DFT results

Task: estimate the rSCAN result for LaPdAl [P-6m2].
Answer: volume 24 Å³ per atom

Q: What does PET-OMat-S (machine-learned potential) give for Sr4PdCuZn2 [P-62m]?
A: The volume is 34 Å³ per atom.

Task: estimate the SOGGA11 result for Mn6Cu2In [Immm] (remark: not the ground state; doubtful).
Answer: volume 13 Å³ per atom

Measurements on SiC (R3m) at ambient pressure find a volume of 10.33 Å³/atom (diffraction).
Q: What does GFN1-xTB (tight binding) give for SiC (carborundum) [P21/m] (P = 2.5 GPa)?
A: The volume is 11 Å³ per atom.

Q: What does HSE06 give for AuNi4Cu4In3 [P3m1] (P = 3 GPa)?
A: The volume is 14 Å³ per atom.

Q: What does N12 give for InGa3As2P2 [Pmm2]?
A: The volume is 22 Å³ per atom.

Q: What does r²SCAN+rVV10 give for Au5In2 [Cccm]?
A: The volume is 19 Å³ per atom.

Task: estimate the PET-MAD-S 1.6 (machine-learned potential) result for anti-Ruddlesden–Popper Ca4As2O [I4/mmm] (-0.75% biaxial strain in the (100) plane).
Answer: volume 22 Å³ per atom

Task: estimate the HSE06 result for SrNiSO6 [P312].
Answer: volume 11 Å³ per atom

Task: estimate the MACE-MPA-0 (machine-learned potential) result for Ni2Co3Cu3Al2 [Pm].
Answer: volume 12 Å³ per atom

Q: What does LDA give for TiSSe [I212121]?
A: The volume is 24 Å³ per atom.

Q: What does r2SCAN give for CaCu3O4 [Cmmm]?
A: The volume is 12 Å³ per atom.

Q: What does PET-OMat-S (machine-learned potential) give for Sr2Ca4SeTe5 [C2/m] (-1% uniaxial strain along [010])?
A: The volume is 33 Å³ per atom.

Q: What does PBEsol give for Ta4CrFe3 [I4/mmm] (I4/mmm atomic arrangement with 42% mixed pairs)?
A: The volume is 14 Å³ per atom.

Task: estimate the r²SCAN+rVV10 result for Cu12In3Sn [P4/mmm].
Answer: volume 14 Å³ per atom

Q: What does r2SCAN give for Al6N2P3As [P3m1] (+1% equibiaxial strain in (0001))?
A: The volume is 17 Å³ per atom.